Computed values

Within r2SCAN meta-GGA, Zn₄MnSe₄Te [I4̄] is found to have an average volume per atom of 24.3 Å³ per atom.
Within r2SCAN meta-GGA, ordered Al₀.₇₅Ga₀.₂₅N [Pm3̄m] is found to have an average volume per atom of 8.5 Å³ per atom.
Within r2SCAN meta-GGA, FePt₃ [P4/mmm] is found to have an average volume per atom of 14.6 Å³ per atom. When FePt3 (Pm-3m) is measured, the volume is 14.42 Å³/atom (diffraction).
Within r2SCAN meta-GGA, Sn2Cd3Se3Te2 [R3m] is found to have an average volume per atom of 34.7 Å³ per atom.
Within LAK, Pd [Fm-3m] (+0.75% biaxial strain in the (111) plane) is found to have an average volume per atom of 16.5 Å³ per atom. Experiment gives unstrained Pd (Fm-3m) a volume of 14.71 Å³/atom (diffraction).
cubic NaNbO₃ was studied in r2SCAN meta-GGA, where its average volume per atom equals 12.3 Å³ per atom. When NaNbO3 (Pm-3m) is measured, the volume is 12.24 Å³/atom (diffraction).
Within DFT (PBEsol), IrCoPbO₆ [P3̄1m] (remark: doubtful) is found to have an average volume per atom of 11.8 Å³ per atom.
Within PET-OMat-S (machine-learned potential), LaPd4Al3 [R-3m] is found to have an average volume per atom of 18.0 Å³ per atom.